Crystal	Symmetry	Case	Functional	Remark	Result	experiment
Hf1 Se2 Te2 Ti1	-	two-dimensional structure, constrained to the HfZrSe2Te2 lattice	PBE	doubtful	density of states within about 0.2 eV of the Fermi level 0.238 states/eV per atom	-
H1 O3 Ta1	R-3	-	PBEsol	-	theoretical band gap 2.72 eV	H1 O3 Ta1 (phase not stated): optical gap = 4.7 eV (powder, described as N-doped, UV-vis diffuse reflectance)
Mg4SSeTe2	Pm	at 1.5 GPa	PBE+D3+SOC	doubtful	hole mass (harmonic mean over directions) 0.673 m_e	-
CrB-type CaSi	Cmcm	-	PBEsol	-	theoretical band gap 0.00 eV	-
h-BN	P63/mmc	-0.75% biaxial strain in the (0001) plane	HSE06@PBE	-	theoretical smallest direct gap 4.904 eV	BN (hexagonal (layered), P63/mmc): smallest direct gap = 6.42 eV (film, 300 K, photocurrent excitation spectroscopy)
Ta2O5	Cmmm	+0.75% biaxial strain in the (001) plane	revPBE	-	lowest optical phonon at the zone centre (negative if imaginary) -55.82 cm⁻¹; mean electronic relative permittivity 5.355; long-wavelength refractive index (mean over directions) 2.314	unstrained Ta2O5 (phase not stated): electronic permittivity = 4.8, refractive index = 2.28 (at 400 nm)
CoAl4	Ccce	on the lattice of PdAl4	PBE	-	density of states within about 0.2 eV of the Fermi level 0.666 states/eV per atom	-
CdSn2O5	Cmcm	on the lattice of ZnSn2O5	PBE	-	theoretical smallest direct gap 0.875 eV	-
Bi1 O6 Sn2 Ta1	Pmm2	-	PBE	doubtful	hole mass (harmonic mean over directions) 2.009 m_e	-
NiPdGeSi	Pmn21	-	SevenNet-0 (machine-learned potential)	doubtful: it relaxed to a cell whose proportions differ from the given one's by over 8%	shear modulus (Hill average) 29.45 GPa; Young's modulus (Hill average) 82.54 GPa; Poisson's ratio (Hill average) 0.402; longitudinal speed of sound in a polycrystal 4.813 km/s; transverse speed of sound in a polycrystal 1.952 km/s; elastic Debye temperature 271.2 K	-
MgCdZn2O4	Amm2	+2.4% biaxial strain in the (001) plane, other dimensions held	MS2	-	hole mass (harmonic mean over directions) 0.486 m_e	-
Pd1 Si2 Ti1	Pmc2_1	-	SevenNet-l3i5 (machine-learned potential)	doubtful: it relaxed to a cell whose proportions differ from the given one's by over 8%	bulk modulus 108 GPa	-